Calculated properties

When Ba2AuAlGe2 (space group Pmma, #51) is calculated with DFT (PBE), the volume is 28.9 A^3/atom.
When MgZnBe4N4 (space group R-3m) is calculated with DFT (PBE), the volume is 8.4 A^3/atom.
When NiCrF6 (space group P-31c, #163) is calculated with r2SCAN+U, the volume is 11.3 A^3/atom.
When ScTa3C4 (space group Pm-3m, #221) is calculated with DFT-LDA, the volume is 10.8 A^3/atom.
When Tl4(CO3)Cl2 (space group Pmm2, #25) is calculated with r2SCAN+rVV10, the volume is 22.3 A^3/atom.
When MgIn3 (space group Pmmn, #59) is calculated with DFT (PBE), the volume is 25.8 A^3/atom.
We ran r2SCAN meta-GGA on Fe3NiP4 (space group Pmc2_1, #26) and found that its volume is 11.4 A^3/atom.
We ran HSE06 hybrid DFT on Mg3In2Si3O12 (space group Ia-3d, #230) and found that its volume is 10.6 A^3/atom.
We ran r2SCAN meta-GGA on MgGeF6 (magnesium hexafluorogermanate) (space group Fm-3m, #225) and found that its volume is 13.4 A^3/atom.
We ran r2SCAN meta-GGA on Na2ZnGe (space group P63/mmc) and found that its volume is 21.5 A^3/atom. Measurements on Na2ZnGe (Cmcm) find a volume of 23.45 Å³/atom (167 K, diffraction).
When NaEu2SbO6 (space group R3) is calculated with r2SCAN meta-GGA, the volume is 13.8 A^3/atom.
We ran r2SCAN+U on CrTiF5 (space group C2/c, #15) and found that its volume is 13.8 A^3/atom.